DFT-r2SCAN run on RbAg3S2 (space group C2/m) finished: volume = 23 Å³ per atom; vs observed: volume 23.08 Å³/atom (diffraction)
DFT-r2SCAN run on AcCrAsH (space group P4/nmm) finished: volume = 19 Å³ per atom
DFT-r2SCAN run on CeMg8Zn (space group C2/m) finished: volume = 22 Å³ per atom
r2SCAN+rVV10 run on HgSeS2 (space group P-421m) finished: volume = 29 Å³ per atom
r2SCAN+rVV10 run on Cs2TlBiBr6 (space group I4/m) finished: volume = 40 Å³ per atom
DFT-r2SCAN run on Fe3GeN4 (space group Pmn21) finished: volume = 11 Å³ per atom
r2SCAN+D4 run on AuBr (space group Cmcm) finished: volume = 29 Å³ per atom; vs observed: AuBr (I41/amd): volume 27.85 Å³/atom (diffraction)
r2SCAN+rVV10 run on NiBi2 (space group Cmcm) finished: volume = 25 Å³ per atom
DFT-r2SCAN run on Hf2TiB6 (space group P63/mmc) finished: volume = 9 Å³ per atom
DFT-PBE run on La2SbO2 (space group I4/mmm) finished: volume = 23 Å³ per atom
DFT-r2SCAN run on Ti2Nb2S7 (space group P3m1) finished: volume = 20 Å³ per atom
r2SCAN+rVV10 run on Rb4LiCl5 (space group I4/m) finished: volume = 29 Å³ per atom
DFT-r2SCAN run on BaReO4Cl (space group I-4) finished: volume = 21 Å³ per atom
DFT-r2SCAN run on Na2Pd3Se4 (space group Fmmm) finished: volume = 25 Å³ per atom
DFT-r2SCAN run on Pt3Ga2Al3 (space group R-3m) finished: volume = 17 Å³ per atom
DFT-r2SCAN run on LiMn3Pt (space group P212121) finished: volume = 15 Å³ per atom